First-principles data

In the lab, unstrained Cs2CdSe2O6 (R-3m) shows a = 5.825, c = 20.801 Å (298 K, diffraction). With LDA, we obtain for Cs<sub>2</sub>CdSe<sub>2</sub>O<sub>6</sub> (space group R-3m, no. 166) (+1.5% isotropic strain within the (10-10) plane) a cell parameter a of 5.725 Å, a c lattice constant of 20.46 Å, a ρ<sub>calc</sub> of 5.352 g/cm^3, a mean nearest-neighbour distance of 2.015 Å, a shortest Cd nearest-neighbour distance of 2.293 Å and a maximum distance from Cd to its first-shell neighbors of 2.323 Å.